Calculated properties

- Sn$_{4}$Ge$_{2}$S$_{3}$Te$_{3}$ (space group Pm), Bi$_{\mathrm{Te}}$ center (next to 6 Sn), 1/6 substitution: DFT-HSE06 (remark: doubtful: it includes the strain energy of another functional's geometry) ΔE$_{sub}$ 1.1 eV
- TaVCuPtPd$_{12}$ (space group Immm): BEEF-vdW (remark: doubtful: it includes the strain energy of another functional's geometry) E$_{form}$ -0.2 eV per atom
- TiIrSi (space group P31m), neutral Si vacancy (next to 6 Ir and 3 Ti), 27-atom cell: rev-vdW-DF2 (remark: doubtful: the average over energy may be far from the value at the Fermi level itself, and can even change the other way) electronic DOS in a window of about ±0.4 eV centered on the Fermi energy 0.644 states/eV per atom
- MgBe$_{2}$P$_{2}$ (space group P$\bar{3}$m1), (10$\bar{1}$1) face, slab thickness = 14.0 Å: DFT-r2SCAN computed band gap 1.3 eV
- SnGe$_{11}$ (space group Pm), neutral V$_{\mathrm{Ge}}$ center (site 4 of 11), in the tin-rich limit, using a cell of 24 atoms: DFT-PBEsol (remark: doubtful: a label or description may not fit the structure that was computed) formation energy 1.5 eV
- ordered Ge$_{0.5}$Si$_{0.5}$O$_{2}$ (space group Cmmm), (010) face, slab thickness = 9.2 Å: DFT-HSE06 average distance from each atom to its closest neighbor 1.789 angstrom, geometric slab thickness excluding atomic radii 8.384 angstrom, shortest interatomic distance 1.690 angstrom
- MgHfCuZn (space group F$\bar{4}$3m), (110) face, slab thickness = 9.0 Å: DFT-HSE06 electronic DOS in a window of about ±0.2 eV centered on the Fermi energy 0.395 states/eV per atom
- MoTe$_{2}$ (molybdenum ditelluride) (space group P$\bar{6}$m2), two-dimensional structure, 1 layer thick: DFT (LDA) electron affinity 3.9 eV [expt.: MoTe2 (P63/mmc): electron affinity = 4.14 eV (film, 5.6 nm, UPS valence edge combined with the Tauc gap)]